Computed values

ordered Pt3Si0.5Ge1.5 [C2/m, monoclinic] | DFT (PBE) | computed energy gap: 0.00 eV
VMn [Pm-3m, cubic] | DFT (PBE) | atomic volume: 11.9 Å³ per atom; vs lab value: volume = 12.19 Å³/atom (diffraction)
GaAlPAs [Pmm2, orthorhombic], neutral point defect V_As, 32 atoms per supercell | DFT (PBEsol) (remark: doubtful: the moment doesn't fit the electron count, so bands are partly filled on this k-mesh) | net spin magnetic moment per cell: 0.701 μB | largest local spin magnetic moment μ_spin: 0.050 μB
InGaTeSe [Ima2, orthorhombic] | DFT (r2SCAN) | ΔH_f: -0.46 eV per atom
Mo4S5Se3 [P3m1], In substituting for Mo (site 1 of 4), 1 in 12 | PBE+D3(BJ) | ΔE_sub: 4.56 eV
ordered Ta0.5Nb0.5C [P4/mmm, tetragonal], (110) face, 4.4 Å thick | DFT (LDA) | electron work function: 3.48 eV
2H-stannic sulfide, nanosheet, layer count 1 | HSE06@PBE | IP: 7.31 eV; vs lab value: SnS2 (P-3m1): ionisation energy = 6.44 eV (single crystal, 300 K, slight surface contamination, possible band bending, XPS)
Zr2IrAuSn2 [R3m, rhombohedral] | DFT (PBE) | computed largest energy gap near the Fermi level: 1.190 eV | computed HOMO-LUMO energy gap ΔE_HL: 1.190 eV
TiIr3O8 [P2/m], neutral O vacancy (site 2 of 4), 24-atom cell, from the pure elements | MACE-MPA-0 (machine-learned potential) | formation energy: 3.38 eV
HfZr3Ni7Ge6 [R-3m, rhombohedral] | DFT (PBEsol) | electronic density of states near the Fermi level (within about 0.4 eV): 0.763 states/eV per atom
titanium disulphide [P6_3/mmc, hexagonal], nanosheet, layer count 1 | rVV10 | computed energy gap: 0.78 eV; vs lab value: TiS2 (P-3m1): band gap = 1.0 eV (film, 1 layer, ARPES)
monoclinic triiron tetraselenide [C2/m, monoclinic] | DFT (PBE) | lattice parameter a: 12.31 angstrom | b-axis length: 3.420 angstrom | unit-cell edge length c: 6.091 angstrom | density ρ: 7.010 g cm⁻³ | nearest-neighbor distance averaged over all atoms: 2.392 angstrom | conventional-cell β: 116.7 °; vs lab value: b = 3.532 Å (powder, diffraction, on the paper's own axes), density = 6.52 g/cm³ (monoclinic, pseudo NiAs type, powder, 293 K, X-ray density from cell, neutron diffraction)
InAlO3 [R32, rhombohedral] | DFT (PBEsol) (remark: doubtful) | hole effective mass (harmonic mean over directions): 1.775 m0
VAlO3 [R-3, rhombohedral], (0001) face, 9.1 Å thick | DFT (PBEsol) | net spin moment: 0.40 μB/atom
LiMgAg2 [P4/mmm, tetragonal] | DFT (PBE) | atomic volume: 17.5 Å³ per atom
PbSe, (001) film, about 9 Å thick | DFT (PBEsol) | conduction band minimum below the vacuum level: 3.83 eV
ordered Sb2Se0.5Te2.5 [C2/m, monoclinic], neutral point defect Sb_i, 30 atoms per supercell | PBE+D3(BJ) | computed HOMO-LUMO energy gap ΔE_HL: 0.000 eV
AuAl [P21/m], (010) surface, 5.2 Å film | DFT (PBE) | electronic density of states near the Fermi level (within about 0.4 eV): 0.317 states/eV per atom
caesium iodide [Fm-3m, cubic] | SevenNet-0+D3(BJ) (machine-learned potential) | atomic volume: 56.8 Å³ per atom; vs lab value: CsI (Pm-3m): volume = 47.62 Å³/atom (diffraction)
ordered Sn0.5Ge0.5O2 [I4_1md, tetragonal], (110) face, 9.4 Å thick | DFT (PBEsol) | conduction band minimum below the vacuum level: 6.51 eV
Mg2CrMoO8 [Amm2, orthorhombic] | DFT (r2SCAN) (remark: doubtful: it includes the strain energy of another functional's geometry) | ΔH_f: -2.38 eV per atom
Li2TaNbO6 [R3, rhombohedral], neutral point defect V_Li (site 2 of 2), relative to the pure elements, supercell of 40 atoms | SevenNet-l3i5 (machine-learned potential) | formation energy: 4.65 eV
GaAlPSb [R3m, rhombohedral], (11-20) face, 8.3 Å thick | DFT (LDA) | IP: 5.09 eV
hcp aluminium | EAM (force field) | atomic volume: 17.0 Å³ per atom; vs lab value: Al (Fm-3m): volume = 16.41 Å³/atom (diffraction)